When monoclinic BaHfO6SrTi in Cm, #8 is calculated with PBE0, the calculated bandgap energy is 4.75 eV.

When a sheet of SnS2 is calculated with r2SCAN meta-GGA, the electron band mass is 0.38 mₑ.

When rhombohedral Cd2HgMg2Te5 in R3m, #160 is calculated with PET-MAD-S 1.6 (machine-learned potential), the G_Hill is 10.05 GPa, the Young's modulus (Voigt–Reuss–Hill average) is 27.64 GPa, the second-order elastic constant C11 is 53.50 GPa, the second-order elastic constant C12 is 29.88 GPa, the second-order elastic constant C13 is 26.09 GPa and the second-order elastic constant C33 is 59.17 GPa.

We ran HSE06@PBE on trigonal ordered In0.5Ga0.5N in P3m1, #156 and found that its calculated lowest direct bandgap is 1.151 eV. As measured, In0.5Ga0.5N (alloy, wurtzite, P63mc) has a band gap of 1.75 eV (film, 295 K, optical absorption).

When tetragonal Co3MoRu3Ti in P4mm, #99 (at 4 GPa) is calculated with PET-MAD-S 1.6 (machine-learned potential), the volume per atom is 12.5 Å3/atom.

We ran DFT (PBE) on orthorhombic FeGa4La2Ni in Amm2, #38 and found that its volume per atom is 20.3 Å3/atom.

When W6MoN7 in P-6m2 (+3% biaxial strain in the (11-20) plane) is calculated with DFT (PBEsol), the cell length a is 2.895 Å, the unit-cell edge length c is 20.69 Å, the density is 14.70 g/cm³, the mean nearest-neighbour distance is 2.164 Å, the minimum first-shell distance around N is 2.097 Å and the d_max from N to its first coordination shell is 2.759 Å.

When rock-salt cesium bromide is calculated with DFT (PBEsol) (remark: doubtful), the directional harmonic mean hole mass ⟨1/m_h*⟩⁻¹ is 1.405 mₑ.